First-principles data

- monoclinic AgCNS: PBEsol (remark: without LO-TO splitting) top optical phonon 2139 cm-1; vs experimental value: highest zone-centre phonon = 2150 cm⁻¹ (powder, Raman)
- Sn2Si2CGe3 (Pmm2, No. 25): LDA (remark: without LO-TO splitting) top optical phonon 500 cm-1
- Ti3TaSi4 (Pmm2, No. 25): PBEsol (remark: without LO-TO splitting) top optical phonon 422 cm-1
- Sn2ScMg (P4/mmm, No. 123): r²SCAN (remark: without LO-TO splitting) top optical phonon 222 cm-1
- ZnGa4P4S (R3m), +1% biaxial strain in the (11-20) plane: PBEsol (remark: without LO-TO splitting) top optical phonon 371 cm-1
- SrCsH2F (P4/mmm, No. 123), under biaxial strain of +3% in the (001) plane, other dimensions fixed: r²SCAN (remark: without LO-TO splitting) top optical phonon 917 cm-1
- NSe2 (Im-3, No. 204): rVV10 (remark: without LO-TO splitting) top optical phonon 933 cm-1
- Pd8Te (I4/mmm, No. 139): r²SCAN (remark: without LO-TO splitting) top optical phonon 184 cm-1